DFT results

* intermetallic BaPdBi (P63/mmc): r2SCAN+rVV10 DOS at the Fermi level 0.88 per eV per atom
* Ca2CrNbO6 (P21/c): r2SCAN+U me*[010] 0.65 m₀, electron effective mass along [100] 0.83 m₀, electron effective mass perpendicular to the ab plane 3.1 m₀
* La6 Sb1 Se5 (C2/m): r2SCAN+rVV10 lightness (L*) 50, a* value -9, b* -8, C* (CIELAB color) 12
* I2 S2 Sr3 (C2/m): r2SCAN+rVV10 me*[010] 0.36 m₀, electron effective mass along a direction 16° from [100] 0.50 m₀, electron effective mass at 16° from the normal to the ab plane 2.2 m₀
* Ca2CuZn3Ge4 (P-4m2): DFT-r2SCAN volume 18.6 Å³/atom
* copper manganese chromium selenide (CuMnCr4Se8) (F-43m): DFT-r2SCAN Se 4p PDOS per atom integrated over occupied states 4.7, Se 4p-band center vs. EF (occupied states) -3.06 eV
* RbAgUTe3 (Cmcm): r2SCAN+rVV10 electron effective mass m* 2.40 m₀
* rubidium cadmium rhodium bromide (RbCdRhBr6) (P312): r2SCAN+rVV10 Br 4p PDOS per atom integrated over occupied states 5.4, centroid of the occupied Br 4p PDOS (E_VBM = 0) -1.99 eV
* Ca2 Ge1 N2 (Cmce): DFT-r2SCAN principal EFG component Vzz at the Ge site 18.0 ×10²¹ V/m², EFG asymmetry parameter η at the Ge site 0.33, magnitude of the Ge quadrupole coupling constant 85.3 MHz, Ge NQR frequency ν_NQR (highest line) 14.1 MHz
* yttrium scandium selenide (Y2Sc3Se6) (C2/m): DFT-r2SCAN elastic constant C46 18.9 GPa
* intermetallic La2Ag6Al9 (P6/mmm): DFT-r2SCAN Al 3p PDOS per atom integrated over occupied states 2.4, Al 3p-band center vs. EF (occupied states) -3.18 eV
* ZrTiSbAs (P63mc): DFT-r2SCAN plasma energy ħω_p 2.23 eV, root-mean-square Fermi velocity 3.38 ×10⁵ m/s, product of resistivity and mean free path 36.3 ×10⁻¹⁶ Ω m², smallest intraband plasma frequency 1.98 eV, max. plasma freq. 2.34 eV, product of resistivity and electron mean free path along the most favourable axis 32.8 ×10⁻¹⁶ Ω m²
* In3GaP4 (P-43m): DFT-HSE06 calculated bandgap 1.57 eV; vs measured: In0.75Ga0.25P (P63mc): band gap 1.6 eV (nanostructure, 10 K, photoluminescence assigned to band-to-band emission)
* intermetallic ScV6Ga6 (Immm): DFT-r2SCAN Fermi-level DOS projected onto Sc 3d orbitals (per eV per Sc atom) 0.61, Fermi-level DOS projected onto V 3d orbitals (per eV per V atom) 0.78, Fermi-level DOS projected onto Ga 4s orbitals (per eV per Ga atom) 0.019, Fermi-level DOS projected onto Ga 4p orbitals (per eV per Ga atom) 0.25
* Cu3 O8 Pb2 Sr2 Y1 (Pmna): DFT-r2SCAN ΔEf -1.93 eV/atom
* intermetallic Mg3Zn (Cmcm): DFT-r2SCAN ΔEf -0.05 eV/atom
* SrY5 (Amm2): DFT-r2SCAN average QTAIM atomic volume of Sr 24.9 Å3, average QTAIM atomic volume of Y 38.3 Å3
* C17H18N2O2 (P-1): r2SCAN + spin-orbit coupling r2SCAN gap with SOC 2.66 eV
* Pt3Al7 (Im-3m): DFT-r2SCAN rigidity modulus 66.6 GPa, Young's modulus E 172 GPa, Poisson's coefficient ν 0.29, ρ_calc 7.71 g/cm3, bulk modulus B 139 GPa, elastic anisotropy index Aᵁ 0.19
* Bi2W2O9 (Pbcn): DFT-r2SCAN O 2p PDOS per atom integrated over occupied states 4.9, centroid of the occupied O 2p PDOS (E_VBM = 0) -2.65 eV
* intermetallic RhIr4 (I4/m): DFT-r2SCAN elastic constant C16 -39.3 GPa
* Cs1 O4 Se1 Tl1 (I-4): DFT-HSE06 calculated minimum vertical gap between the valence and conduction bands 5.32 eV, calculated Eg^SOC 5.03 eV, calculated direct band gap with SOC 5.06 eV
* intermetallic PdPtCu3 (C2/m): DFT-r2SCAN plasma energy ħω_p 5.52 eV, root-mean-square Fermi velocity 6.08 ×10⁵ m/s, product of resistivity and mean free path 10.8 ×10⁻¹⁶ Ω m², smallest intraband plasma frequency 4.99 eV, max. plasma freq. 5.97 eV, product of resistivity and electron mean free path along the most favourable axis 10.0 ×10⁻¹⁶ Ω m²
* intermetallic Mg16ZrAl12 (R3m): DFT-r2SCAN volume 19.5 Å³/atom
* magnesium iridium aluminum silicide (Mg3IrAl3Si2) (P-62m): DFT-r2SCAN incompressibility 94 GPa
* C8H8N2Na2O14U (P-1): r2SCAN+U incompressibility 28 GPa
* thallium lanthanum scandium telluride (Tl3La2ScTe6) (C2/m): r2SCAN+rVV10 principal EFG component Vzz at the La site 1.81 ×10²¹ V/m², EFG asymmetry parameter η at the La site 0.43, magnitude of the La quadrupole coupling constant 9.03 MHz, La NQR frequency ν_NQR (highest line) 1.90 MHz, principal EFG component Vzz at the Sc site 0.67 ×10²¹ V/m², EFG asymmetry parameter η at the Sc site 0.88
* intermetallic Mg3Ga3Sn (Cmmm): DFT-r2SCAN average Bader charge of Mg 1.53 e, average Bader charge of Ga -1.01 e, average Bader charge of Sn -1.54 e
* Na3Tl3SnO8 (R-3m): DFT-r2SCAN E_hull 22 meV atom⁻¹, crystal binding energy relative to isolated atoms 3.70 eV/atom, ρ_calc 7.29 g/cm3, formation energy with SOC -1.311 eV/atom
* Rb2AgF6 (I4/mmm): DFT-r2SCAN principal EFG component Vzz at the Rb site 1.16 ×10²¹ V/m², EFG asymmetry parameter η at the Rb site 0.00, magnitude of the Rb quadrupole coupling constant 3.75 MHz, Rb NQR frequency ν_NQR (highest line) 1.88 MHz, principal EFG component Vzz at the Ag site -18.5 ×10²¹ V/m², EFG asymmetry parameter η at the Ag site 0.00
* intermetallic YPdPt2 (P4/mmm): DFT-r2SCAN bare intraband plasma frequency ħω_p 4.94 eV, lowest unscreened intraband plasma energy over electric-field directions 4.40 eV, lowest plasmon excitation energy 12.47 eV, αs (opaque sample) 45 %, visible light transmittance of a 10 nm film 15 %, hyperbolic bandwidth 0.00 eV
* intermetallic Y3Mg3Pd2Zn (P-62m): DFT-r2SCAN imaginary part of the interband dielectric function at 0.5 eV 83, imaginary part of the interband dielectric function at 0.75 eV 56, imaginary part of the interband dielectric function at 1 eV 35, imaginary part of the interband dielectric function at 1.25 eV 25, imaginary part of the interband dielectric function at 1.5 eV 20, imaginary part of the interband dielectric function at 2 eV 17